DFT results

compound	space group	measured	method	result
Zn2NiPtS4	P42nm	-	r2SCAN+rVV10	density 5.74 g/cm³; cohesive energy 3.99 eV/atom; states at Fermi level 0.061 per eV per atom
Zr2Mo2Si	P-1	-	DFT-r2SCAN	density 7.39 g/cm³; energy above competing phases 116 meV/atom; cohesive energy 5.87 eV/atom; states at Fermi level 0.48 per eV per atom
TiO (titanium(II) oxide)	Pm-3m	TiO (Fm-3m): volume 9.89 Å³/atom (diffraction)	DFT-r2SCAN	volume 11 Å³/atom
MoGeBi	Pnma	-	r2SCAN+rVV10	density 9.84 g/cm³; energy above competing phases 401 meV/atom; cohesive energy 3.92 eV/atom; states at Fermi level 0.54 per eV per atom